Computed values

Formula & Space group & System & Method & Remark & Result & experiment \\
\hline
HoO$_{4}$V & I4$_{1}$/amd & - & HSE06 & doubtful & calculated largest energy gap near the Fermi level 2.620 eV & band gap 3.79 eV (optical absorption) \\
Pb$_{6}$Se$_{5}$Te & C2/m & (010) facet, 6.5 Å thick & PBEsol & - & work function Φ 4.32 eV & - \\
BeCdGe$_{2}$P$_{4}$ & I-4 & copper incorporated on the cadmium sublattice, 1-in-5 replacement & MACE-MPA-0 (machine-learned potential) & - & energy of substitution -0.17 eV & - \\
cubic CaF$_{2}$ & - & hafnium incorporated on the calcium sublattice, 1-in-8 replacement & HSE06 & - & unit cell dimension a 5.455 Å; doped-site bond distance d$_{avg}$, averaged over the 8 nearest neighbours 2.347 Å; ΔV$_{atom}$/V$_{atom}$ -0.712 % & - \\
CeMnNi$_{4}$ & F-43m & potassium incorporated on the cerium sublattice, 1-in-4 replacement & PBEsol & - & average DOS within approximately ±0.4 eV of the Fermi level 1.000 states/eV per atom; electron spin polarization in an energy window around E$_{F}$ -32.18 %; net spin magnetization integrated over the cell 21.27 Bohr magnetons; largest single-site spin moment (m$_{max}$) 3.881 Bohr magnetons & - \\
CsK3Au2Sb2 & Pm & neutral K interstitial, 32-atom cell, from the pure elements & PBEsol+D3 & doubtful: it includes the strain energy of another functional's geometry & formation enthalpy 0.65 eV & - \\
Sc2Pd3Sn2 & R3m & neutral Sc vacancy (11-fold site), 28-atom cell, from the pure elements & PET-OMat-S (machine-learned potential) & - & formation enthalpy 2.73 eV & - \\
LiNbO3-type LiO$_{3}$Ta & - & aluminum incorporated on the lithium sublattice, 1-in-8 replacement & DD-RSH-CAM & doubtful: the moment doesn't fit the electron count, so bands are partly filled on this k-mesh & calculated largest energy gap near the Fermi level 5.720 eV; calculated occupied-unoccupied gap 0.000 eV; net spin magnetization integrated over the cell 0.750 Bohr magnetons; largest single-site spin moment (m$_{max}$) 0.115 Bohr magnetons & undoped LiO3Ta (R3c): band gap 4.8 eV (powder, UV-vis diffuse reflectance) \\
CrCsSe$_{2}$ & R-3m & antimony incorporated on the selenium sublattice, 1-in-14 replacement & r2SCAN+rVV10 & - & net spin magnetization integrated over the cell 22 Bohr magnetons; largest single-site spin moment (m$_{max}$) 3.211 Bohr magnetons & - \\
In4Ga4Se7Te & P1 & neutral Ga vacancy (site 2 of 4), 32-atom cell & r2SCAN+D3(BJ) & - & average nearest-neighbor outward relaxation at the defect site -0.587 Å; maximum host-atom displacement 1.561 Å & - \\
Cd$_{2}$Pb$_{8}$SSe$_{6}$Te$_{3}$ & Pm & - & PET-OMat-S (machine-learned potential) & - & average volume per atom 30.2 Å3/atom & - \\
Nb$_{3}$Si$_{2}$ & P4/mbm & manganese incorporated on the niobium sublattice (6-fold site), 1-in-18 replacement & vdW-DF2 & doubtful: it includes the strain energy of another functional's geometry & energy of substitution 0.93 eV & - \\
HfS$_{8}$Sn$_{3}$ & Cm & - & r2SCAN+D3(BJ) & - & unit cell dimension a 6.317 Å; b 3.654 Å; c lattice constant 23.77 Å; density ρ 4.789 g/cm3; average nearest-neighbour interatomic distance 2.558 Å; average distance between Hf and its 6 nearest neighbours 2.541 Å & - \\
KP$_{2}$RbZn$_{2}$ & P-3m1 & (11-20) facet, 6.1 Å thick & HSE06 & - & calculated E$_{gap}$ 1.79 eV & - \\
post-perovskite MgGeO3 & Cmcm & (110) surface, 8.1 Å film & PBEsol & - & calculated minimum direct band gap 2.040 eV & bulk MgGeO3 (Pbca): optical gap 5.68 eV (polycrystal, 295 K, diffuse reflectance) \\
Ca5Al4 & C2/m & neutral Al vacancy (next to 1 Al), 36-atom cell & LDA & - & average DOS within approximately ±0.4 eV of the Fermi level 0.747 states/eV per atom & - \\
CaCu$_{3}$Ge$_{3}$O$_{12}$Si & R-3 & - & r2SCAN & - & E$_{form}$ -1.79 eV/atom & - \\
CaAgAl6 & P4/mmm & Ga substituting for Al (4-fold site), 1 in 24 & PBEsol & - & average DOS within approximately ±0.4 eV of the Fermi level 0.271 states/eV per atom & - \\
AuC$_{2}$K & P4/mmm & (110) facet, 14.9 Å thick & HSE06 & - & average nearest-neighbour interatomic distance 1.886 Å; distance between the top and bottom atomic planes of the slab 12.24 Å; minimum interatomic distance 1.235 Å & - \\
CdHg3SeTe3 & Amm2 & In substituting for Hg (next to 1 Se and 3 Te), 1 in 12 & r2SCAN & - & unit cell dimension a 4.586 Å; b 9.203 Å; c lattice constant 12.96 Å; doped-site bond distance d$_{avg}$, averaged over the 4 nearest neighbours 2.798 Å; ΔV$_{atom}$/V$_{atom}$ 0.957 % & - \\
AlMoV$_{6}$ & Pm-3 & neutral molybdenum vacancy, 32-atom host supercell & r2SCAN & - & average DOS within approximately ±0.4 eV of the Fermi level 1.124 states/eV per atom & - \\
L12 Pd$_{3}$Ti & - & platinum incorporated on the palladium sublattice, with 8.33% platinum & SOGGA & - & average DOS within approximately ±0.4 eV of the Fermi level 0.862 states/eV per atom & - \\
Fe$_{3}$Ge$_{2}$Ti$_{2}$ & R3m & - & r2SCAN & - & unit cell dimension a 4.077 Å; c lattice constant 19.55 Å & - \\
Al$_{3}$Ir$_{14}$Pt & Pm & closely spaced dopants & PET-OMat-S (machine-learned potential) & - & pairwise interaction energy ΔE$_{int}$ (positive = repulsive) 0.123 eV & - \\